Calculations on Se-site S (S(Se)) (next to 1 Mg and 3 Y) in tetragonal Y₄MgZnSe₈ (I4̄m2) (1-in-16 replacement) with GGA-PBE yield a lattice constant a of 8.185 Å, a lattice constant c of 11.57 Å, a mean distance from the doped site to its 4 nearest neighbours of 2.689 Å and a change in volume per atom of -0.866 %.
With GGA-PBE, we obtain for a Zn substitutional (Zn(Cu)) in face-centered cubic copper (1-in-27 replacement) a substitution energy of -0.16 eV.
With vdW-DF-cx, we obtain for the (100) surface plane of tetragonal TaPO₅ (P4/nmm) (d_slab = 12.9 Å) a calculated band gap of 2.65 eV.
Calculations on the (001) surface plane of cubic Te (tellurium) (Pm3̄m) (d_slab = 12.8 Å) with GGA-PBEsol (remark: doubtful: it includes the strain energy of another functional's geometry) yield a surface energy of 0.31 J/m2.
With MACE-MPA-0 (machine-learned potential), we obtain for the (11-20) surface of CoCuSbAs (P3m1) (3.8 Å film) a surface energy of 0.58 J/m2.
Calculations on the (100) surface plane of tetragonal Co₂HfSi₂ (I4/mmm) (d_slab = 7.4 Å) with GGA-PBE yield a surface energy of 2.71 J/m2.
As measured, NbSe2 (P63/mmc) has a work function of 5.9 eV. Calculations on a two-dimensional structure of hexagonal NbSe₂ (niobium diselenide) (P6₃/mmc) (thickness of 2 layers) with r2SCAN+D3(BJ)-ATM yield a work function of 5.73 eV.
Calculations on Lu substituting for Zr (8-fold site) in HfZr2TiO8 (I-4) (25% Lu) with r²SCAN (remark: doubtful) yield a net spin moment of the cell of 1 μB.
Calculations on Ga-site In (In(Ga)) in monoclinic Ga₂Al₃ (C2/m) (1-in-12 replacement) with SevenNet-0 (machine-learned potential) yield a substitution energy of 0.44 eV.
Calculations on the (100) surface plane of monoclinic gallium oxide (d_slab = 17.9 Å) with r²SCAN yield a surface energy of 0.68 J/m2.
Experimentally, GaTe (P63/mmc) has a smallest direct gap of 1.45 eV (film, optical transmission). With HSE06@PBE, we obtain for a two-dimensional structure of ε-gallium telluride (1-layer) a calculated smallest direct gap of 2.635 eV.
Calculations on the (0001) surface plane of hexagonal Sr₃CrN₃ (P6₃/m) (d_slab = 7.9 Å) with GGA-PBE (remark: doubtful) yield a surface energy of 0.64 J/m2.